crystal & symmetry & system & method & remark & result & measured \\
\hline
AgGe2AsP2 & Cc & - & DFT-r2SCAN & - & calculated band gap 0.0 eV & - \\
CaMgZn$_{2}$Al$_{2}$ & P-3m1, No. 164 & silver-on-zinc substitution ($\mathrm{Ag_{Zn}}$), 1 out of 12 & DFT-r2SCAN & - & density of states within about 0.4 eV of the Fermi level 0.352 states/eV per atom & - \\
In$_{3}$Ga$_{2}$Al$_{3}$As$_{8}$ & Cm, No. 8 & boron-on-aluminum substitution ($\mathrm{B_{Al}}$) (site 1 of 3), 1 out of 9 & DFT-PBEsol & - & substitution energy 1.7 eV & - \\
ZnSnPSb & Cc, No. 9 & (010)-oriented surface, 8.4-Å-thick slab & DFT-HSE06 & - & surface energy 0.6 J/m² & - \\
Pt$_{6}$Ni$_{5}$Al & C2/m, No. 12 & (100)-oriented surface, 6.5-Å-thick slab & PBEsol+SOC & - & density of states within about 0.2 eV of the Fermi level 1.422 states/eV per atom; largest spin moment on one atom 0.704 μB; largest orbital moment on one atom, in size 0.084 μB & - \\
Co$_{11}$Si$_{5}$ & Pm-3m, No. 221 & - & SCAN+rVV10 & - & magnetic moment 0.8 μB per atom & - \\
Sb$_{4}$STe$_{5}$ & Pm, No. 6 & arsenic-on-tellurium substitution ($\mathrm{As_{Te}}$) (site 2 of 5), 1 out of 20 & optB88-vdW & doubtful: it includes the strain energy of another functional's geometry & substitution energy 0.7 eV & - \\
Sr$_{3}$Cu$_{9}$Al$_{2}$ & C2/m, No. 12 & zinc-on-copper substitution ($\mathrm{Zn_{Cu}}$) (4-fold site), 1 out of 18 & r2SCAN+rVV10 & - & substitution energy -0.3 eV & - \\
Nb$_{6}$Mo$_{5}$Ge & Immm, No. 71 & - & DFT-r2SCAN & - & density of states within about 0.4 eV of the Fermi level 0.587 states/eV per atom & - \\
Ti$_{2}$Br$_{3}$ClI$_{2}$ & Pm, No. 6 & - & N12 & doubtful: the cells may differ in a second way, such as a distortion that only some of them made, so their differences needn't come from the stated change & density of states within about 0.4 eV of the Fermi level 0.989 states/eV per atom & - \\
Ti$_{4}$H$_{7}$F & P-43m, No. 215 & - & DFT-PBEsol & - & density 3.978 g/cm³; mean distance to the nearest neighbour 1.913 Å; lattice constant a 4.495 Å; mean distance from H to its 4 nearest neighbours 1.934 Å; mean distance from F to its 4 nearest neighbours 2.050 Å & - \\
MoCo2Al & Fm-3m & - & EAM (force field) & without LO-TO splitting & highest zone-center phonon 284 cm⁻¹ & - \\
Sr2Ni3AuSb4 & C222 & Si substituting for Sb (site 1 of 3), 1 in 12 & DFT-r2SCAN & - & lattice constant a 6.402 Å; lattice constant b 6.411 Å; lattice constant c 10.39 Å; mean distance from the doped site to its 4 nearest neighbours 2.385 Å; change in volume per atom -1.925 % & - \\
MnCu3Al4 & P4/mmm & (110) surface, 8.2 Å film & DFT-PBEsol & - & work function 4.6 eV & - \\
6H-perovskite Ba$_{3}$LaRu$_{2}$O$_{9}$ & - & - & N12 & - & largest spin moment on one atom 0.942 μB & ordered moment 1.3 μB (for Ru, at 1.5 K, by neutron powder diffraction, on a polycrystal) \\
CdZn$_{3}$Se$_{4}$ & Cm, No. 8 & copper-on-cadmium substitution ($\mathrm{Cu_{Cd}}$), 1 out of 4 & RS-DDH & - & calculated gap between filled and empty levels 0.000 eV & - \\